First-principles data

compound & symmetry & functional & remark & E$_f$ [eV per atom] & experiment \\
\hline
CdYAuGa & F-43m & rSCAN & - & -0.57 & - \\
tetragonal CaGa$_2$SiP$_4$ & I$\bar{4}$2m & SevenNet-0 (machine-learned potential) & - & -0.46 & - \\
tetragonal ZrTiPd$_2$Cu$_2$In$_2$ & P$\bar{4}$m2 & r2SCAN+SOC & - & -0.47 & - \\
rhombohedral Pb$_2$Hg$_2$Se$_3$Te & R3m & PET-OMAD-S (machine-learned potential) & - & -0.19 & - \\
orthorhombic Mg$_4$La$_2$ZnHg$_3$ & Amm2 & optB86b-vdW & doubtful: it includes the strain energy of another functional's geometry & -0.36 & - \\
Al5P2AsSb2 & R3m & vdW-DF3-opt2 & doubtful: it includes the strain energy of another functional's geometry & -0.37 & - \\
orthorhombic ordered W$_{0.5}$Mo$_{0.5}$S$_2$ & Amm2 & r2SCAN+D3(BJ) & - & -1.03 & - \\
CsRbY2O4 & P-6m2 & DFT (r2SCAN) & - & -2.93 & - \\
trigonal ordered Cd$_{0.625}$Hg$_{0.375}$S & P3m1 & r2SCAN+D3(BJ)-ATM+SOC & - & -0.64 & - \\
rhombohedral InAl$_3$P$_3$Sb & R3m & r2SCAN+D4+SOC & - & -0.46 & - \\
HfTiNi3W & R3m & RPA@r2SCAN & - & -0.17 & - \\
Ag2TaNb5O16 & P1 & DFT-LDA & doubtful: it includes the strain energy of another functional's geometry & -2.73 & - \\
tetragonal MoNiAl$_2$ & P4mm & DFT (PBEsol) & - & -0.17 & - \\
cubic RhSn$_2$ & Fm$\bar{3}$m & vdW-DF-cx & - & -0.43 & - \\
tetragonal Cd$_2$NF & I4$_1$/amd & SCAN & doubtful: it includes the strain energy of another functional's geometry & -0.66 & - \\
monoclinic Ba$_2$HgO$_2$Cl$_2$ & C2/m & r2SCAN+D3(BJ)-ATM & - & -2.38 & - \\
rhombohedral GeSb$_2$Se$_4$ & R$\bar{3}$m & r2SCAN+rVV10 & - & -0.24 & - \\
trigonal HfMoS$_2$Te$_2$ & P3m1 & TM & doubtful: it includes the strain energy of another functional's geometry & -0.79 & - \\
tetragonal Li$_2$GaBSe$_4$ & I$\bar{4}$ & SCAN+rVV10 & doubtful: it includes the strain energy of another functional's geometry & -0.83 & - \\
tetragonal YInAl$_2$N$_4$ & I$\bar{4}$ & MS1 & - & -1.05 & - \\
Y2Zn2Te & P-6m2 & r2SCAN+rVV10 & - & -0.92 & - \\
rhombohedral Ni$_2$Cu$_3$ & R$\bar{3}$m & DFT (PBEsol) & - & 0.00 & - \\
trigonal In$_3$GaB$_2$P$_6$ & P3m1 & r2SCAN+D3(BJ) & doubtful: it includes the strain energy of another functional's geometry & -0.07 & - \\
trigonal Sr$_2$SH$_2$ & P$\bar{3}$m1 & hybrid DFT (HSE06) & - & -1.26 & - \\
orthorhombic RbCaAuS$_2$ & Cmme & MACE-MPA-0 (machine-learned potential) & - & -1.23 & - \\
Ti3WC3N & R3m & PET-OMat-S (machine-learned potential) & - & -0.91 & - \\
tetragonal Cs$_3$RbMg$_4$Bi$_4$ & I4mm & DFT (PBEsol) & - & -0.51 & - \\
monoclinic Pb$_4$O$_2$SBr$_2$ & C2/m & DFT (r2SCAN) & - & -1.17 & - \\
TaAu4 & I4/m & DFT (PBEsol) & - & -0.03 & - \\
BaSrPb & F-43m & DFT-LDA & - & -0.55 & - \\
V2TiMoSi4 & Pm & DFT (PBEsol) & - & -0.52 & - \\
Co2TiAl & P4/mmm & optB88-vdW & - & -0.58 & Co2TiAl (Fm-3m): formation enthalpy -220 kJ/mol (powder, 298 K, high-temperature direct synthesis calorimetry) \\